Computed values

Q: What does HSE06 hybrid DFT give for MgAs2O6 [No. 15]?
A: The calculated least direct gap is 5.19 eV, the calculated band gap with spin-orbit coupling is 5.19 eV, the density is 3.85 g/cm³ and the energy above competing phases is 14 meV/atom.

Q: What does HSE06 hybrid DFT give for K3NaO [Pm-3m]?
A: The calculated least direct gap is 0.82 eV.

Q: What does HSEsol give for Hf4Cu3K5O12 [No. 189]?
A: The calculated least direct gap is 3.71 eV, the calculated band gap with spin-orbit coupling is 3.59 eV, the density is 6.20 g/cm³ and the energy above competing phases is 18 meV/atom.

Q: What does HSE06 hybrid DFT give for InCuBa2O3Te [No. 129]?
A: The calculated least direct gap is 0.84 eV and the calculated band gap with spin-orbit coupling is 0.61 eV.

Task: estimate the HSE06 hybrid DFT result for MgSb2O6 [P-31m].
Answer: calculated least direct gap 4.31 eV
Experiment gives MgSb2O6 (P42/mnm) an optical gap of 4.05 eV (the middle of three measurements from 3.86 to 4.3 eV, at an unstated temperature).

Task: estimate the HSE06 hybrid DFT result for TiLaTlO4 [No. 129].
Answer: calculated least direct gap 3.58 eV and calculated band gap with spin-orbit coupling 3.37 eV

Q: What does HSE06 hybrid DFT give for Li2TeS3 [No. 14]?
A: The calculated least direct gap is 1.84 eV and the calculated band gap with spin-orbit coupling is 1.78 eV.
In experiments on Li2TeS3 (P21/c), the band gap is 1.95 eV (powder, diffuse reflectance) and the optical gap is 1.95 eV (at an unstated temperature, from the optical absorption spectrum).

Q: What does HSE06 hybrid DFT give for AlIrO4 [Cmmm]?
A: The calculated least direct gap is 1.12 eV, the density is 8.02 g/cm³ and the energy above competing phases is 49 meV/atom.

Q: What does HSE06 hybrid DFT give for LaAs2 (lanthanum diarsenide) [No. 14]?
A: The calculated least direct gap is 1.22 eV and the calculated band gap with spin-orbit coupling is 0.38 eV.

Q: What does HSEsol give for palmierite-type strontium orthovanadate?
A: The calculated least direct gap is 5.61 eV, the calculated band gap with spin-orbit coupling is 5.41 eV, the density is 4.62 g/cm³ and the energy above competing phases is -79 meV/atom.
In the lab, Sr3V2O8 (R-3m) shows a band gap of 3.45 eV (powder, 295 K, UV-visible diffuse reflectance) and an optical gap of 3.85 eV (rhombohedral, fundamental absorption boundary, optical absorption).

Task: estimate the HSE06 hybrid DFT result for Ir2SnTe2S [No. 7].
Answer: calculated least direct gap 1.36 eV

Task: estimate the HSE06 hybrid DFT result for Ac2Si2Se7 [P21/c].
Answer: calculated least direct gap 2.75 eV

Q: What does HSE06 hybrid DFT give for Sn4NbO6 [P21212]?
A: The calculated least direct gap is 1.90 eV.

Task: estimate the HSE06 hybrid DFT result for Ba2BiSbO6 [R-3].
Answer: calculated least direct gap 3.98 eV and calculated band gap with spin-orbit coupling 2.58 eV

Q: What does HSE06 hybrid DFT give for ScCu2NaSi2Se6 [No. 5]?
A: The calculated least direct gap is 2.70 eV and the calculated band gap with spin-orbit coupling is 2.49 eV.

Task: estimate the HSE06 hybrid DFT result for Y5La3O12 [No. 6].
Answer: calculated least direct gap 6.40 eV, calculated band gap with spin-orbit coupling 6.35 eV, density 5.88 g/cm³ and energy above competing phases 58 meV/atom

Task: estimate the HSE06 hybrid DFT result for Be4Y5CaP8ON21 [No. 8].
Answer: calculated least direct gap 3.63 eV and calculated band gap with spin-orbit coupling 3.58 eV

Task: estimate the HSE06 hybrid DFT result for antiperovskite Mg3AsN [No. 221].
Answer: calculated least direct gap 2.31 eV and calculated band gap with spin-orbit coupling 2.23 eV

Task: estimate the r²SCANh result for YAgTe2 [P-421m].
Answer: calculated least direct gap 1.64 eV, calculated band gap with spin-orbit coupling 1.56 eV, density 6.27 g/cm³ and energy above competing phases -2 meV/atom
In the lab, it shows a density of 6.45 g/cm³ (tetragonal, AgGdTe2 type, X-ray).

Q: What does HSE06 hybrid DFT give for trigonal hafnium molybdate [No. 163]?
A: The calculated least direct gap is 4.78 eV and the calculated band gap with spin-orbit coupling is 4.65 eV.

Task: estimate the HSE06 hybrid DFT result for GaMgCu3GeO6 [No. 5].
Answer: calculated least direct gap 2.56 eV and calculated band gap with spin-orbit coupling 2.55 eV

Q: What does HSE06 hybrid DFT give for Ba2TlLiTe3 [No. 64]?
A: The calculated least direct gap is 1.85 eV and the calculated band gap with spin-orbit coupling is 1.44 eV.

Q: What does HSE06 hybrid DFT give for K2NiF4-type barium orthoplumbate?
A: The calculated least direct gap is 3.11 eV.

Task: estimate the HSE06 hybrid DFT result for Si3N4 (trisilicon tetranitride) [No. 12].
Answer: calculated least direct gap 4.73 eV
When Si3N4 (cubic spinel, Fd-3m) is measured, the band gap is 4.8 eV (powder, soft X-ray absorption and emission spectroscopy).